Relaxed structures from a DFT study of Cu on Ti's site in BaTiO3 (P4mm)

They can include metastable forms and reference structures, such as a clean host or a free molecule. Learned potentials proposed many of the starting structures, and made any amorphous part.

A periodic cell (Ba12CuO36Ti11, charge -1, atomic moments summing to 2 μB), relaxed in r2SCAN with forces of up to 0.24 eV/Å left:
60
Lattice="-3.972 -7.944 -4.1134 3.972 -7.944 4.1134 -7.944 3.972 4.1134" pbc="T T T"
Ti -5.955 -5.959 -2.148
O -1.973 -11.925 -2.003
O -3.96 -9.945 -2.007
O -5.955 -7.954 -1.995
O -1.981 -7.993 -2.027
O -7.936 -5.956 -2.006
O -4.014 -5.963 -2.023
O -1.98 -3.924 -2.027
Ba -3.971 -7.943 -0.029
Ba -7.964 -3.955 -0.017
Ba -3.965 -3.985 -0.036
O -1.995 -13.901 0.11
O -5.949 -9.927 0.129
O -1.975 -9.929 0.109
O -9.93 -5.973 0.1
O -1.986 -5.957 0.131
O -5.953 -5.949 0.111
O -5.937 -1.988 0.098
O -1.981 -1.985 0.118
Ti -5.99 -9.936 2.019
Ti -2.018 -9.939 1.964
Ti -5.982 -5.967 1.962
Ti -2.022 -5.974 1.982
Ti -9.956 -5.946 1.961
Cu -9.939 -1.986 2.018
Ti -5.991 -2.003 1.952
Ti -2.012 -1.994 1.969
O -5.945 -11.919 2.1
O -1.977 -11.906 2.113
O -7.936 -9.926 2.088
O -3.937 -9.92 2.096
O 0.018 -9.915 2.103
O -5.946 -7.924 2.103
O -1.971 -7.938 2.117
O 2.001 -7.934 2.11
O -7.922 -5.963 2.101
O -3.957 -5.958 2.111
O 0.016 -5.957 2.104
O -5.943 -3.965 2.113
O -1.977 -3.973 2.122
O -7.895 -1.982 2.083
O -3.953 -1.989 2.109
O -5.944 0.007 2.109
Ba -7.939 -11.897 4.11
O -5.955 -9.932 4.096
Ba -7.939 -7.96 4.109
Ba -3.994 -7.966 4.104
Ba -0.001 -7.947 4.096
Ba -7.975 -3.965 4.077
Ba -3.971 -3.971 4.093
Ba -0.006 -3.964 4.102
Ba -7.976 -0.007 4.077
Ba -3.969 -0.001 4.086
O -1.978 -5.96 4.21
O -5.956 -5.938 4.21
O -5.963 -1.983 4.216
Ti -5.986 -5.968 6.066
Ti -2.002 -5.972 6.075
Ti -5.993 -1.983 6.072
O -3.949 -5.949 6.215

A periodic cell (Ba12CuO36Ti11, charge +1), relaxed in r2SCAN with forces of up to 0.15 eV/Å left:
60
Lattice="-3.972 -7.944 -4.1134 3.972 -7.944 4.1134 -7.944 3.972 4.1134" pbc="T T T"
Ti -6.022 -5.946 -2.152
O -1.982 -11.89 -2.005
O -3.971 -9.926 -2.023
O -5.948 -7.951 -2.003
O -1.965 -7.909 -2.005
O -7.907 -5.961 -2.018
O -3.91 -5.994 -2.022
O -2.004 -4.023 -2.022
Ba -3.953 -7.929 -0.046
Ba -3.953 -3.999 -0.049
Ba -7.975 -3.948 0.004
O -1.985 -13.897 0.111
O -5.955 -9.927 0.106
O -1.992 -9.923 0.114
O -9.928 -5.96 0.1
O -5.951 -5.962 0.111
O -1.98 -5.95 0.139
O -5.955 -1.991 0.101
O -1.977 -1.988 0.088
Ti -5.981 -9.926 1.927
Ti -9.923 -5.999 1.95
Ti -5.933 -2.015 1.946
Ti -1.954 -1.998 1.93
Ti -2 -9.933 1.968
Ti -5.962 -5.968 1.961
Ti -2.009 -5.981 2.002
Cu -9.927 -1.99 2.046
O -5.953 -11.908 2.107
O -1.97 -11.923 2.111
O -7.94 -9.925 2.097
O -3.971 -9.928 2.103
O 0.011 -9.934 2.106
O 1.994 -7.962 2.108
O -5.958 -7.948 2.108
O -1.975 -7.938 2.12
O -7.945 -5.957 2.1
O -3.97 -5.961 2.109
O 0.023 -5.954 2.108
O -5.957 -3.965 2.108
O -1.987 -3.952 2.108
O -7.955 -1.967 2.091
O -3.998 -1.972 2.083
O -5.958 0.024 2.103
Ba -7.916 -11.877 4.127
Ba -7.919 -7.97 4.127
Ba -4.011 -7.979 4.119
Ba -0.007 -7.945 4.094
Ba -7.969 -3.954 4.066
Ba -3.978 -3.966 4.076
Ba -0.008 -3.969 4.09
Ba -7.97 -0.029 4.064
Ba -3.974 -0.001 4.073
O -5.94 -9.946 4.245
O -5.958 -5.947 4.227
O -1.99 -5.941 4.21
O -5.962 -1.981 4.229
Ti -2.05 -5.976 6.082
Ti -5.983 -5.906 6.07
Ti -5.98 -1.981 6.066
O -3.964 -5.959 6.213

A periodic cell (Ba12CuO36Ti11, charge +1, atomic moments summing to 2 μB), relaxed in r2SCAN with forces of up to 0.20 eV/Å left:
60
Lattice="-3.972 -7.944 -4.1134 3.972 -7.944 4.1134 -7.944 3.972 4.1134" pbc="T T T"
O -3.563 -5.951 -2.527
Ti -6.153 -5.954 -2.169
O -1.98 -11.904 -2.017
O -3.961 -9.921 -2.022
O -5.896 -7.883 -1.998
O -7.949 -5.93 -2.017
O -1.892 -8.016 -1.92
O -1.893 -3.905 -1.91
Cu -1.772 -5.963 -1.783
Ba -0.074 -11.833 -0.074
O -5.944 -9.918 0.034
Ba -3.939 -7.943 -0.033
Ba -3.949 -3.973 -0.02
Ba -7.977 -3.944 0.02
O -2.006 -13.889 0.103
O -5.891 -5.965 0.055
O -9.927 -5.937 0.089
O -5.933 -1.998 0.1
O -1.997 -1.972 0.117
O -2.024 -9.941 0.17
O -1.987 -5.971 0.154
Ti -6.003 -9.933 1.823
Ti -5.954 -5.958 1.934
Ti -9.95 -5.925 1.945
Ti -2.024 -9.936 2.008
Ti -1.998 -5.978 2.026
Ti -5.945 -1.99 1.959
Ti -1.998 -2 1.952
O -1.928 -11.966 2.141
O -5.952 -11.875 2.127
O -7.919 -9.925 2.088
O 0.006 -9.94 2.107
O -5.934 -7.994 2.12
O -1.986 -7.96 2.142
O 1.988 -7.937 2.1
O -7.888 -5.977 2.051
O -3.957 -5.986 2.115
O 0.002 -5.96 2.111
O -5.914 -3.996 2.092
O -1.981 -3.96 2.11
O -7.822 -1.991 2.111
O -3.948 -1.966 2.102
O -5.934 0.035 2.099
O -4.002 -9.948 2.173
Ba 3.899 -8.007 4.048
Ba -4.017 -7.972 4.121
Ba -0.011 -7.954 4.082
Ba -7.923 -4.001 4.12
Ba -3.997 -3.985 4.073
Ba -0.003 -3.968 4.066
Ba -7.924 0.005 4.128
Ba -3.99 0.009 4.083
O -5.957 -5.977 4.223
O -1.999 -5.951 4.202
O -5.942 -1.985 4.229
O -6.468 -9.921 4.65
Ti -6.007 -6.007 6.084
Ti -2.076 -5.963 6.068
Ti -5.972 -2 6.077
O -3.941 -5.938 6.193

A periodic cell (Ba12CuO36Ti11, atomic moments summing to 1 μB), relaxed in r2SCAN with forces of up to 0.24 eV/Å left:
60
Lattice="-3.972 -7.944 -4.1134 3.972 -7.944 4.1134 -7.944 3.972 4.1134" pbc="T T T"
Ti -6.005 -5.953 -2.148
O -1.977 -11.898 -2.006
O -3.965 -9.928 -2.013
O -5.939 -7.944 -1.995
O -1.971 -7.927 -2.039
O -7.896 -5.964 -2.013
O -3.915 -5.981 -2.047
O -1.993 -4.015 -2.045
Ba 0.007 -15.863 0.007
Ba 0.004 -11.936 0.006
Ba -3.961 -7.934 -0.037
Ba -7.962 -3.954 -0.014
Ba -3.944 -3.997 -0.038
Ba -0.042 -4 -0.041
O -1.978 -13.898 0.109
O -5.953 -9.919 0.112
O -1.968 -9.914 0.104
O -9.927 -5.966 0.1
O -5.938 -5.943 0.103
O -5.947 -1.994 0.103
O -1.979 -1.997 0.118
O -1.983 -5.956 0.201
Ti -5.939 -2.011 1.949
Ti -6.001 -9.934 2.003
Ti -2.024 -9.936 1.963
Ti -9.925 -5.973 1.952
Ti -5.965 -5.97 1.955
Ti -2.022 -5.983 2.021
Cu -9.93 -1.989 2.006
Ti -1.958 -2.001 1.971
O -5.95 -11.933 2.09
O -1.955 -11.917 2.111
O -7.948 -9.926 2.075
O -3.932 -9.925 2.082
O 0.03 -9.931 2.111
O 1.998 -7.964 2.111
O -5.957 -7.92 2.091
O -1.965 -7.945 2.135
O -7.939 -5.951 2.095
O -3.974 -5.956 2.132
O 0.029 -5.954 2.134
O -5.964 -3.957 2.118
O -1.982 -3.948 2.139
O -7.97 -1.976 2.061
O -3.999 -1.974 2.097
O -5.96 0.009 2.117
O -5.947 -9.942 4.035
Ba -4 -7.974 4.114
Ba 0.001 -7.949 4.11
Ba -3.974 -3.956 4.089
Ba -0.015 -3.959 4.109
Ba -7.98 -3.943 4.069
Ba -3.963 -0.006 4.077
O -1.986 -5.964 4.221
O -5.963 -5.946 4.225
O -5.982 -1.98 4.229
Ti -2.053 -5.974 6.08
Ti -6.003 -5.919 6.07
Ti -6.001 -1.97 6.076
O -3.958 -5.966 6.218

A periodic cell (Ba12CuO36Ti11, charge +1, atomic moments summing to 1.9 μB), relaxed in r2SCAN:
60
Lattice="-3.972 -7.944 -4.1134 3.972 -7.944 4.1134 -7.944 3.972 4.1134" pbc="T T T"
Ti -5.938 -5.979 -2.181
O -1.953 -11.92 -2.012
O -3.89 -9.881 -2.02
O -5.938 -7.942 -2.023
O -7.912 -5.952 -2.035
O -4.039 -5.877 -1.923
Cu -2.008 -5.756 -1.777
Ba -7.852 -4.031 -0.081
Ba 0.014 -11.956 0.021
O -5.942 -9.92 0.036
O -1.99 -9.854 0.044
Ba -3.987 -7.905 -0.038
Ba -4.019 -3.945 -0.001
O -1.959 -13.903 0.081
O -9.908 -5.979 0.091
O -5.972 -1.978 0.121
O -1.997 -1.991 0.099
O -5.967 -5.993 0.169
O -1.998 -5.953 0.158
O -9.916 -2.52 0.559
O -9.92 -3.577 1.61
Ti -5.973 -9.969 1.826
Ti -2.01 -9.916 1.924
Ti -9.933 -6.145 1.94
Ti -2.032 -1.994 1.946
Ti -5.989 -5.972 2.009
Ti -2.033 -5.961 2.033
Ti -6.016 -1.991 1.978
O -5.927 -11.892 2.083
O -1.991 -11.861 2.056
O 1.978 -11.814 2.102
O -7.881 -9.944 2.135
O -3.992 -9.907 2.106
O -0.011 -9.894 2.076
O -1.992 -7.93 2.114
O 1.982 -7.935 2.087
O -3.965 -5.964 2.133
O 0.04 -5.956 2.107
O -7.978 -5.911 2.125
O -5.954 -3.972 2.116
O -1.958 -3.965 2.118
O -3.936 -1.986 2.101
O -5.921 0.029 2.103
O -5.962 -7.987 2.181
O -7.872 -1.903 2.201
Ba 3.905 -8.009 4.05
Ba -3.992 -7.981 4.127
Ba -0.028 -7.951 4.094
Ba -3.994 -3.992 4.081
Ba 0.009 -3.996 4.087
Ba -7.947 -3.942 4.083
Ba -7.951 0.01 4.102
Ba -3.965 -0.003 4.055
O -1.988 -5.964 4.194
O -5.975 -5.945 4.202
O -5.916 -1.981 4.245
Ti -6.007 -5.975 6.059
Ti -2.006 -5.98 6.076
Ti -5.986 -2.067 6.081
O -3.948 -5.945 6.192

A periodic cell (Ba26CuO78Ti25, charge -3), relaxed in r2SCAN with forces of up to 0.12 eV/Å left:
130
Lattice="11.9159 3.972 0 0 11.9159 -4.1134 3.972 0 12.3402" pbc="T T T"
O 5.981 13.896 -4.037
Ti 5.938 9.94 -2.153
Ti 1.969 9.972 -2.171
Ti 9.907 13.916 -2.156
Ti 9.922 9.936 -2.145
O 1.989 7.897 -2.011
O 5.962 7.929 -2.001
O 3.995 9.899 -2.017
O 7.95 9.909 -1.999
O 11.909 9.909 -2.004
O 1.992 11.78 -2.018
O 5.986 11.888 -2.014
O 9.929 11.898 -2.001
O 7.994 13.887 -1.996
O 11.91 13.873 -2.016
O 1.989 1.977 -0.211
Ba 3.942 11.963 -0.053
Ba 0.037 0.036 -0.002
Ba 3.933 3.936 -0.004
Ba 7.932 3.97 -0.025
Ba 3.963 7.942 -0.029
Ba 7.937 7.946 -0.023
Ba 11.958 7.91 -0.003
Ba 7.928 11.931 -0.017
Ba 11.92 11.916 -0.033
O 1.982 5.974 0.075
O 5.942 5.956 0.099
O 9.9 5.961 0.073
O 1.989 9.929 0.109
O 5.947 9.937 0.101
O 9.931 9.932 0.104
O 9.952 13.917 0.107
Cu 1.985 1.992 1.913
Ti 2 5.92 1.946
Ti 9.958 5.956 1.947
Ti 9.938 9.923 1.949
Ti 5.918 1.986 1.96
Ti 5.971 5.951 1.956
Ti 1.983 9.916 1.956
Ti 5.948 9.932 1.956
Ti 9.931 13.903 1.955
O 4.112 1.979 2.106
O 5.974 3.987 2.094
O 9.904 3.963 2.098
O 1.98 4.114 2.109
O 3.976 5.995 2.103
O 7.891 5.978 2.117
O 11.765 5.97 2.106
O 1.983 8.006 2.124
O 5.953 7.967 2.095
O 9.897 7.976 2.098
O 3.977 9.956 2.104
O 7.937 9.955 2.102
O 11.89 9.966 2.1
O 5.955 11.914 2.096
O 9.925 11.937 2.102
O 11.917 13.927 2.103
Ba 11.953 4.01 4.046
Ba 11.949 7.909 4.049
Ba 3.946 3.927 4.058
Ba 7.924 3.965 4.093
Ba 3.969 7.945 4.084
Ba 7.935 7.945 4.082
Ba 3.986 11.928 4.101
Ba 7.928 11.931 4.085
Ba 11.918 11.921 4.082
O 5.971 1.988 4.246
O 5.936 5.956 4.22
O 9.908 5.962 4.23
O 5.956 9.912 4.215
O 9.935 9.928 4.225
O 13.895 9.944 4.237
O 9.957 13.904 4.222
O 13.909 13.909 4.242
O 1.973 1.995 4.352
Ti 13.9 5.943 6.134
Ti 5.947 5.957 6.073
Ti 9.93 5.952 6.073
Ti 5.95 9.941 6.082
Ti 9.928 9.926 6.069
Ti 13.899 9.914 6.076
Ti 9.917 13.901 6.082
Ti 13.895 13.905 6.088
O 3.972 1.996 6.242
Ti 5.946 1.982 6.152
O 7.97 2.001 6.212
O 5.952 3.991 6.209
O 9.927 3.985 6.221
O 3.964 5.96 6.223
O 7.934 5.962 6.221
O 11.883 5.968 6.247
O 5.955 7.937 6.205
O 9.926 7.95 6.224
O 3.977 9.933 6.224
O 7.951 9.931 6.217
O 11.912 9.931 6.224
O 5.96 11.887 6.157
O 9.932 11.911 6.221
O 13.903 11.92 6.235
O 11.934 13.901 6.22
O 13.897 3.977 6.259
O 13.895 7.97 6.257
O 5.969 1.985 8.221
Ba 3.988 3.963 8.216
Ba 7.924 3.961 8.205
Ba 11.91 3.971 8.209
Ba 3.972 7.949 8.202
Ba 7.934 7.946 8.197
Ba 11.907 7.943 8.212
Ba 11.91 11.918 8.203
Ba 7.905 11.951 8.22
O 5.95 5.971 8.32
O 9.913 5.956 8.345
O 5.961 9.911 8.288
O 9.929 9.928 8.336
O 13.898 9.93 8.348
O 13.909 13.906 8.33
O 13.872 5.963 8.359
Ti 5.95 5.981 10.189
Ti 9.918 5.958 10.197
Ti 13.902 5.963 10.215
O 3.944 1.982 10.277
Ti 5.953 2.002 10.28
O 7.981 1.979 10.275
O 5.96 3.98 10.272
O 9.929 3.964 10.341
O 7.946 5.939 10.335
O 11.898 5.948 10.336
O 13.905 3.971 10.353
O 13.9 7.938 10.351

A periodic cell (Ba26CuO78Ti25, charge +1), relaxed in r2SCAN with forces of up to 0.12 eV/Å left:
130
Lattice="11.9159 3.972 0 0 11.9159 -4.1134 3.972 0 12.3402" pbc="T T T"
Ti 2.011 9.871 -2.152
Ti 5.971 9.918 -2.152
Ti 9.977 13.885 -2.157
Ti 9.942 9.909 -2.147
O 5.961 7.941 -1.99
O 1.993 7.974 -2.002
O 3.973 9.932 -1.994
O 7.953 9.925 -1.994
O 11.93 9.931 -1.993
O 1.983 11.949 -2.006
O 5.961 11.915 -1.987
O 9.936 11.922 -1.995
O 7.918 13.898 -2.002
O 11.918 13.902 -1.999
Ba 0.037 0.027 0.013
Ba 3.951 3.928 0.017
Ba 7.951 3.961 -0.028
Ba 3.981 7.942 -0.023
Ba 7.945 7.939 -0.025
Ba 11.948 7.9 0.019
Ba 3.961 11.927 -0.042
Ba 7.955 11.901 -0.02
Ba 11.915 11.908 -0.021
O 1.998 1.973 0.11
O 5.968 1.979 0.123
O 5.966 5.949 0.133
O 9.933 5.949 0.115
O 1.994 5.958 0.117
O 1.989 9.932 0.116
O 5.96 9.925 0.132
O 9.939 9.918 0.125
O 9.937 13.894 0.119
Cu 1.999 1.976 2.034
Ti 6.013 1.977 1.964
Ti 9.879 5.947 1.965
Ti 1.971 5.999 1.962
Ti 5.919 5.95 1.964
Ti 5.955 9.926 1.962
Ti 9.926 9.921 1.959
Ti 1.989 9.971 1.958
Ti 9.939 13.895 1.951
O 3.936 1.968 2.105
O 2.008 3.922 2.103
O 5.963 3.968 2.124
O 9.941 3.964 2.12
O 3.986 5.943 2.117
O 7.987 5.947 2.109
O 11.976 5.96 2.1
O 1.993 7.898 2.106
O 5.969 7.925 2.12
O 9.944 7.928 2.122
O 3.972 9.908 2.116
O 7.955 9.917 2.114
O 11.93 9.91 2.116
O 5.962 11.905 2.116
O 9.943 11.903 2.114
O 7.948 13.889 2.104
O 11.932 13.884 2.114
O 13.912 15.862 2.125
Ba 3.959 3.943 4.077
Ba 7.955 3.961 4.097
Ba 11.938 3.989 4.073
Ba 3.98 7.938 4.1
Ba 7.948 7.94 4.097
Ba 11.938 7.917 4.077
Ba 3.98 11.899 4.103
Ba 7.956 11.899 4.091
Ba 11.917 11.911 4.097
O 5.954 1.976 4.222
O 5.971 5.943 4.23
O 9.949 5.948 4.221
O 5.963 9.924 4.246
O 9.94 9.919 4.241
O 13.911 9.91 4.22
O 9.931 13.892 4.247
O 13.91 13.888 4.234
O 1.997 1.977 4.28
Ti 5.956 1.972 6.063
Ti 5.957 5.936 6.064
Ti 9.938 5.95 6.072
Ti 13.905 5.967 6.113
Ti 5.966 9.909 6.085
Ti 9.931 9.923 6.075
Ti 13.899 9.918 6.068
Ti 9.942 13.885 6.085
Ti 13.916 13.9 6.076
O 3.988 1.972 6.239
O 5.967 3.958 6.227
O 9.943 3.96 6.226
O 3.985 5.944 6.223
O 7.959 5.943 6.218
O 11.925 5.944 6.24
O 5.967 7.933 6.229
O 9.94 7.93 6.229
O 13.911 7.938 6.24
O 3.979 9.921 6.232
O 7.953 9.919 6.232
O 11.932 9.92 6.229
O 5.967 11.916 6.226
O 9.937 11.907 6.233
O 13.912 11.902 6.224
O 11.924 13.895 6.23
Ba 3.978 3.969 8.206
Ba 7.96 3.96 8.197
Ba 11.913 3.959 8.214
Ba 3.979 7.919 8.195
Ba 7.96 7.924 8.198
Ba 11.91 7.935 8.212
Ba 7.927 11.936 8.242
Ba 11.928 11.903 8.202
O 5.969 1.976 8.348
O 13.913 5.949 8.339
O 5.965 9.916 8.348
O 5.971 5.944 8.365
O 9.933 5.944 8.357
O 9.938 9.923 8.358
O 13.911 9.918 8.357
O 13.911 13.892 8.354
Ti 5.964 1.963 10.171
Ti 5.964 5.907 10.199
Ti 9.922 5.936 10.193
Ti 13.896 5.949 10.201
O 3.988 1.982 10.332
O 7.942 1.982 10.34
O 5.965 3.967 10.337
O 9.934 3.969 10.349
O 13.912 3.965 10.338
O 11.931 5.952 10.341
O 13.914 7.937 10.341
O 7.946 5.957 10.352

A periodic cell (Ba26CuO78Ti25, atomic moments summing to 1 μB), relaxed in r2SCAN with forces of up to 0.13 eV/Å left:
130
Lattice="11.9159 3.972 0 0 11.9159 -4.1134 3.972 0 12.3402" pbc="T T T"
Ti 1.997 9.896 -2.16
Ti 5.96 9.924 -2.155
Ti 9.957 13.892 -2.158
Ti 9.934 9.914 -2.15
O 1.987 7.986 -2.008
O 5.955 7.951 -1.998
O 3.968 9.941 -1.999
O 7.945 9.935 -1.997
O 11.923 9.939 -2.001
O 5.952 11.92 -1.993
O 9.929 11.925 -1.997
O 1.988 11.958 -2.04
O 7.916 13.9 -2.008
O 11.913 13.912 -2.004
Ba 0.028 0.027 0.001
O 1.992 1.981 -0.049
Ba 3.945 3.933 -0.002
Ba 7.943 3.963 -0.032
Ba 3.97 7.946 -0.03
Ba 7.941 7.942 -0.027
Ba 11.94 7.904 0.005
Ba 3.951 11.94 -0.05
Ba 7.94 11.915 -0.024
Ba 11.917 11.915 -0.028
O 5.966 1.98 0.11
O 1.988 5.962 0.106
O 5.959 5.953 0.124
O 9.923 5.952 0.109
O 1.986 9.943 0.113
O 5.954 9.928 0.123
O 9.933 9.926 0.118
O 9.934 13.899 0.11
Ti 1.974 5.974 1.95
Ti 9.932 13.901 1.948
Cu 1.993 1.982 1.987
Ti 5.979 1.978 1.952
Ti 5.927 5.954 1.958
Ti 9.9 5.95 1.956
Ti 5.947 9.931 1.96
Ti 9.923 9.925 1.955
Ti 1.982 9.961 1.957
O 3.937 1.981 2.075
O 1.996 3.931 2.074
O 5.958 3.967 2.116
O 9.932 3.969 2.117
O 3.979 5.944 2.11
O 7.976 5.948 2.105
O 11.96 5.954 2.073
O 1.989 7.901 2.101
O 5.962 7.926 2.111
O 9.938 7.932 2.116
O 3.97 9.91 2.109
O 7.951 9.919 2.106
O 11.926 9.912 2.108
O 5.957 11.903 2.115
O 9.94 11.903 2.107
O 7.951 13.889 2.104
O 11.927 13.887 2.107
O 13.905 15.86 2.132
Ba 3.947 3.939 4.066
Ba 7.944 3.961 4.091
Ba 11.938 3.996 4.061
Ba 3.97 7.935 4.092
Ba 7.943 7.938 4.088
Ba 11.94 7.913 4.062
Ba 3.978 11.907 4.102
Ba 7.943 11.906 4.083
Ba 11.918 11.906 4.088
O 5.943 1.979 4.23
O 5.96 5.944 4.222
O 9.945 5.951 4.221
O 5.957 9.913 4.224
O 9.937 9.919 4.229
O 13.905 9.907 4.22
O 9.942 13.893 4.225
O 13.906 13.887 4.227
O 1.99 1.979 4.317
Ti 5.945 1.977 6.077
Ti 5.952 5.946 6.063
Ti 9.935 5.952 6.07
Ti 13.898 5.965 6.118
Ti 5.956 9.916 6.068
Ti 9.928 9.923 6.064
Ti 13.897 9.914 6.066
Ti 9.92 13.885 6.067
Ti 13.899 13.898 6.071
O 3.985 1.974 6.25
O 5.96 3.96 6.223
O 9.939 3.961 6.221
O 3.977 5.947 6.219
O 7.95 5.946 6.213
O 11.909 5.947 6.245
O 5.96 7.929 6.218
O 9.934 7.934 6.223
O 13.904 7.947 6.249
O 3.979 9.922 6.223
O 7.95 9.919 6.219
O 11.924 9.923 6.223
O 5.963 11.898 6.196
O 9.937 11.91 6.219
O 13.908 11.906 6.222
O 11.932 13.898 6.221
Ba 3.975 3.964 8.209
Ba 7.944 3.96 8.191
Ba 11.908 3.963 8.21
Ba 3.976 7.932 8.193
Ba 7.944 7.932 8.193
Ba 11.91 7.94 8.211
Ba 7.92 11.937 8.224
Ba 11.917 11.909 8.197
O 5.961 5.96 8.344
O 13.893 5.952 8.347
O 5.959 9.922 8.337
O 13.905 13.896 8.349
O 5.965 1.979 8.354
O 9.925 5.953 8.351
O 9.931 9.927 8.35
O 13.903 9.929 8.353
Ti 5.952 1.959 10.218
Ti 5.961 5.916 10.182
Ti 9.92 5.94 10.189
Ti 13.896 5.949 10.195
O 3.965 1.986 10.31
O 7.964 1.982 10.306
O 5.962 3.993 10.308
O 9.932 3.971 10.336
O 13.905 3.969 10.336
O 7.942 5.966 10.341
O 11.916 5.958 10.34
O 13.904 7.947 10.343

A periodic cell (Ba12CuO36Ti11, charge +1), relaxed in HSE06 with forces of up to 0.17 eV/Å left:
60
Lattice="-3.972 -7.944 -4.1134 3.972 -7.944 4.1134 -7.944 3.972 4.1134" pbc="T T T"
Ti -6.092 -5.949 -2.174
O -1.976 -11.892 -2.005
O -3.961 -9.925 -2.016
O -5.947 -7.935 -2.004
O -1.959 -7.875 -1.99
O -7.91 -5.952 -2.017
O -3.834 -5.977 -2.002
O -1.975 -4.07 -1.994
Ba -3.951 -7.924 -0.076
Ba -3.951 -4.002 -0.075
Ba -7.984 -3.936 0.003
O -1.983 -13.891 0.138
O -5.963 -9.924 0.08
O -1.99 -9.931 0.142
O -9.922 -5.959 0.141
O -5.956 -5.967 0.13
O -5.963 -1.989 0.129
O -1.975 -1.982 0.113
O -1.976 -5.963 0.166
Ti -5.99 -9.937 1.846
Ti -2.025 -9.938 1.934
Ti -9.918 -6.043 1.931
Ti -5.972 -5.981 1.923
Ti -5.9 -2.021 1.918
Ti -1.944 -2.002 1.906
Ti -2.028 -5.99 1.965
O -5.953 -11.886 2.104
O -1.964 -11.924 2.119
O -7.92 -9.922 2.099
O -3.974 -9.93 2.099
O 0.027 -9.932 2.12
O -5.954 -7.954 2.107
O 1.997 -7.957 2.11
O -1.972 -7.938 2.12
O -7.94 -5.96 2.104
O -3.965 -5.961 2.106
O 0.04 -5.955 2.119
O -5.958 -3.964 2.109
O -1.983 -3.948 2.104
Cu -9.909 -1.993 2.064
O -7.973 -1.981 2.118
O -4.007 -1.972 2.084
O -5.96 0.032 2.108
Ba -7.976 -3.957 4.037
Ba -3.98 -3.975 4.043
Ba -7.978 -0.034 4.038
Ba -7.907 -11.858 4.137
Ba -7.907 -7.982 4.139
Ba -4.022 -7.985 4.111
Ba -0.022 -7.943 4.077
Ba -0.017 -3.977 4.066
Ba -3.98 -0.004 4.052
O -1.998 -5.942 4.243
O -5.955 -5.949 4.267
O -5.955 -1.982 4.261
O -5.941 -9.935 4.358
Ti -2.086 -5.978 6.045
Ti -5.991 -1.979 6.045
Ti -6.002 -5.851 6.06
O -3.961 -5.953 6.223

A periodic cell (Ba12CuO36Ti11, charge +1), relaxed in HSE06 with forces of up to 0.10 eV/Å left:
60
Lattice="-3.972 -7.944 -4.1134 3.972 -7.944 4.1134 -7.944 3.972 4.1134" pbc="T T T"
Ti -6.102 -5.935 -2.2
O -2.064 -4.169 -2.123
O -1.98 -11.929 -2.02
O -3.963 -9.937 -2.02
O -1.954 -8.033 -1.985
O -5.863 -7.837 -2.016
O -4.017 -6.091 -1.977
Cu -1.902 -6.062 -1.955
O -7.936 -5.928 -2.008
Ba -3.986 -7.976 -0.005
Ba -3.987 -4.004 -0.037
Ba -7.975 -3.944 -0.01
O -2.016 -13.865 0.104
O -5.956 -9.92 0.099
O -9.931 -5.952 0.119
O -1.972 -5.989 0.116
O -5.939 -1.989 0.135
O -1.961 -2.009 0.081
O -1.984 -9.944 0.161
O -5.975 -5.934 0.15
Ti -6.029 -9.948 1.884
Ti -6.021 -6.004 1.941
Ti -2.047 -6.042 1.947
Ti -9.979 -5.912 1.921
Ti -1.991 -2.073 1.901
Ti -5.964 -2.046 1.94
Ti -2.047 -9.977 1.953
O -1.944 -11.912 2.124
O -7.892 -9.901 2.111
O -3.92 -9.917 2.117
O 0.059 -9.933 2.122
O 2.005 -7.963 2.106
O -5.919 -7.921 2.105
O -1.951 -7.916 2.122
O -7.907 -5.973 2.109
O -3.908 -5.955 2.097
O 0.039 -5.946 2.094
O -5.898 -3.942 2.113
O -1.972 -3.924 2.075
O -7.862 -2.017 2.149
O -3.915 -1.929 2.082
O -5.944 0.055 2.099
O -5.944 -11.833 2.151
Ba -7.96 -0.022 4.039
Ba -7.947 -11.87 4.08
Ba -4.006 -7.963 4.105
Ba -7.948 -7.929 4.074
Ba -0.029 -7.95 4.077
Ba -7.949 -3.981 4.071
Ba -3.989 -3.968 4.056
Ba -0.035 -3.967 4.057
Ba -3.988 0.01 4.057
O -1.988 -5.924 4.243
O -5.93 -1.968 4.248
O -5.945 -5.94 4.251
O -5.95 -9.836 4.378
Ti -2.072 -6.01 6.055
Ti -6.015 -5.809 6.059
Ti -6.029 -1.886 6.051
O -3.953 -5.967 6.224

A periodic cell (Ba12CuO36Ti11, net moment 1 μB), relaxed in HSE06 with forces of up to 0.13 eV/Å left:
60
Lattice="-3.972 -7.944 -4.1134 3.972 -7.944 4.1134 -7.944 3.972 4.1134" pbc="T T T"
Ti -6.051 -5.955 -2.172
O -1.975 -11.894 -2.004
O -3.958 -9.926 -2.004
O -5.94 -7.935 -1.994
O -1.97 -7.902 -2.028
O -7.888 -5.957 -2.01
O -3.843 -5.971 -2.044
O -1.973 -4.059 -2.037
Ba -3.947 -7.917 -0.076
Ba -3.937 -4.013 -0.079
Ba -7.982 -3.935 -0.009
O -1.978 -13.896 0.139
O -5.957 -9.912 0.128
O -1.966 -9.918 0.136
O -9.928 -5.965 0.134
O -5.934 -5.945 0.127
O -5.947 -1.997 0.132
O -1.975 -1.998 0.14
O -1.978 -5.96 0.278
Ti -6.022 -9.938 1.925
Ti -2.04 -9.935 1.937
Ti -9.927 -5.99 1.929
Ti -5.975 -5.98 1.927
Ti -5.923 -2.018 1.922
Ti -1.957 -2.007 1.935
Ti -2.04 -5.991 2.022
Cu -9.916 -1.993 1.997
O -5.949 -11.918 2.08
O -1.952 -11.92 2.114
O -7.933 -9.923 2.069
O -3.928 -9.93 2.077
O 0.05 -9.934 2.126
O 2 -7.962 2.115
O -5.954 -7.918 2.082
O -7.937 -5.953 2.095
O -5.961 -3.952 2.121
O -7.991 -1.986 2.081
O -4 -1.972 2.103
O -5.957 0.012 2.12
O -1.963 -7.952 2.158
O -3.978 -5.952 2.151
O 0.047 -5.954 2.157
O -1.98 -3.933 2.157
Ba -7.995 -3.943 4.031
Ba -7.996 -0.04 4.032
Ba -7.913 -11.861 4.123
O -5.925 -9.952 4.07
Ba -7.915 -7.983 4.121
Ba -4.031 -7.996 4.11
Ba -0.007 -7.954 4.091
Ba -3.994 -3.959 4.065
Ba -0.013 -3.96 4.087
Ba -3.978 -0.003 4.061
O -1.988 -5.963 4.257
O -5.965 -5.942 4.258
O -5.988 -1.98 4.262
Ti -6.018 -5.887 6.05
Ti -2.083 -5.976 6.053
Ti -6.016 -1.965 6.056
O -3.952 -5.961 6.226
